Within r2SCAN, Hg2Pb3Te5 (space group R-3m, No. 166) is found to have an E_f of -0.3 eV/atom.
Within r2SCAN, Ga4NP3 (space group P3m1, No. 156) is found to have a calculated band-gap energy of 0.0 eV.
Ti4MoAl3 (space group P4/mmm) was studied in PBEsol, where its E_f equals -0.3 eV/atom.
Within CHGNet 0.3.0 (machine-learned potential), Ag2Al9Cu4 (space group C2/m, No. 12) (+1.5% uniaxial strain along [010]) is found to have a strain energy of 0.613 meV atom⁻¹ and a uniaxial normal stress (compression negative) of 0.851 GPa.
Heusler Cu2MnSn (spins tetrahedral) was studied in HSE06 (remark: doubtful), where its energy relative to the ferromagnetically initialized state equals 85.08 meV per Mn atom.
Within PBEsol, Lu3NbO7 (space group Pnma, No. 62) is found to have an E_f of -3.3 eV/atom.
Within PBEsol, MgLa2SnO6 (space group R-3) (on the lattice of MgLa2VO6) is found to have a calculated smallest valence-to-conduction band gap at the same k-point of 4.818 eV.
Within r2SCAN, Ge4La3Pd2 (space group C2/m, No. 12) (-1% uniaxial strain along [010]) is found to have a maximum first-shell bond length around lanthanum of 3.398 Å and an avg. transverse strain ε_T of 0.406 %.
Y2Ru3Cu (space group R-3m) (+3.6% biaxial strain in the (0001) plane, other dimensions held) was studied in WC, where its electronic density of states near the Fermi level (within about 0.2 eV) equals 1.227 states/eV per atom.
Within MACE-MPA-0 (machine-learned potential), NbV5 (space group P-3m1, No. 164) (-2% uniaxial strain along [0001]) is found to have a volume per atom of 14 Å³ per atom.
Within r2SCAN, Bi4CdGa4Se (space group R3m, No. 160) is found to have a theoretical density of 6.897 g/cm³, a mean distance to the closest neighbouring atom of 2.684 Å, an a of 4.469 Å, a unit-cell parameter c of 54.54 Å and a mean bond length between the Bi site and its 4 nearest neighbours of 2.749 Å.
Co5Hg (space group Cmmm, No. 65) was studied in r2SCAN (remark: without LO-TO splitting), where its maximum zone-center phonon frequency (no LO-TO splitting) equals 247 cm^-1.
Within PBEsol, As4Si3 (space group P-43m, No. 215) is found to have a volume per atom of 21 Å³ per atom.
Within TM, LaNaO8SSe (space group P3m1, No. 156) (remark: doubtful: it includes the strain energy of another functional's geometry) is found to have an E_f of -1.9 eV/atom.
Within r2SCAN, Al2As3In4Sb3 (space group P-4m2, No. 115) (+2.4% biaxial strain in the (001) plane) is found to have an a of 4.485 Å, a unit-cell parameter c of 18.14 Å, a theoretical density of 5.019 g/cm³, a mean distance to the closest neighbouring atom of 2.667 Å, a d_min(Sb–first shell) of 2.683 Å and a maximum first-shell bond length around antimony of 2.812 Å.
Au3Pt4 (space group R3, No. 146) was studied in LDA, where its calculated band-gap energy equals 0.0 eV.
Mo5Ta2Ti (space group I4/mmm, No. 139) (+0.8% uniaxial strain along [110]) was studied in EAM (force field), where its volume per atom equals 16 Å³ per atom.
Within evGW0@r²SCAN, BaPbAl4Se4Te4 (space group C222) is found to have an onset energy of strong light absorption (abs. coeff. 10/μm) of 3.236 eV, a 589 nm reflectivity of 22.27 %, an index of refraction at 589 nm of 2.788, an extinction coefficient at 589 nm of 0.000, an index of refraction at 193 nm of 2.069 and an extinction coefficient at 193 nm of 2.033.
Al4BP5 (space group I-4m2, No. 119) was studied in LAK, where its electron effective mass equals 0.41 m₀.
AlCr2O6Sc (space group R3, No. 146) (-0.8% uniaxial strain along [0001]) was studied in PBEsol, where its largest on-site spin moment equals 2.798 μB, its magnetocrystalline anisotropy energy E_MCA (positive favors an easy axis) equals 0.002 meV atom⁻¹, its magneto-crystalline anisotropy energy (MAE) per volume (positive values favour an easy axis) equals 0.037 MJ/m³, its orbital moment of the most magnetic element equals -0.029 μB, its strain energy equals 0.506 meV atom⁻¹ and its uniaxial normal stress (compression negative) equals -1.836 GPa.
Ag2Co3Cu2 (space group Cm, No. 8) was studied in MVS, where its calculated band-gap energy equals 0.0 eV.
IrNTi3 (space group Pm-3m, No. 221) was studied in HSE12s, where its calculated band-gap energy equals 0.0 eV.
Sb2Ga2PAs3 (space group F-43m) was studied in PBEsol, where its E_f equals 0.2 eV/atom.
Mo3Co2NiSi3 (space group P3m1) (+2% uniaxial strain along [1-100], other dimensions held) was studied in r²SCAN+rVV10, where its electronic density of states near the Fermi level (within about 0.2 eV) equals 0.528 states/eV per atom, its strain energy equals 4.291 meV atom⁻¹ and its uniaxial normal stress (compression negative) equals 4.848 GPa.
Within PBEsol, AlCr4Mn (space group F-43m, No. 216) is found to have a net spin moment of 0.2 Bohr magnetons per atom.
Within PBEsol, Gd6GeSe2Te3 (space group C2/m, No. 12) (remark: not the ground state) is found to have a mean bond length between the Gd site and its 6 nearest neighbours of 2.993 Å.
Within PET-OMat-S (machine-learned potential), InIrLi2 (space group I4/mmm, No. 139) is found to have a volume per atom of 16 Å³ per atom. In the lab, InIrLi2 (Fm-3m) shows a volume of 17.01 Å³/atom (diffraction).
titania(B) (space group C2/m, No. 12) (+1% uniaxial strain along [100], other dimensions held) was studied in HSE06, where its calculated smallest valence-to-conduction band gap at the same k-point equals 4.507 eV. Experimentally, unstrained TiO2 (anatase, I41/amd) has a smallest direct gap of 3.98 eV (experiment quoted from earlier work).
Ag3Al5 (space group Cm, No. 8) (+2% biaxial strain in the (001) plane) was studied in r²SCAN+D3(BJ)-ATM+SOC, where its electronic density of states near the Fermi level (within about 0.2 eV) equals 0.269 states/eV per atom.
NiPdPtSi3 (space group Pm, No. 6) was studied in GAM, where its electronic density of states near the Fermi level (within about 0.4 eV) equals 0.297 states/eV per atom.
Within PET-MAD-S 1.6 (machine-learned potential), HfNb3Si2Ge2 (space group Pm) (remark: without LO-TO splitting) is found to have a maximum zone-center phonon frequency (no LO-TO splitting) of 459 cm^-1.
Within MACE-MPA-0 (machine-learned potential), AgAl2LiSe4 (space group I-4, No. 82) (on the lattice of LiAgGa2Se4) is found to have a bulk modulus of 39 GPa.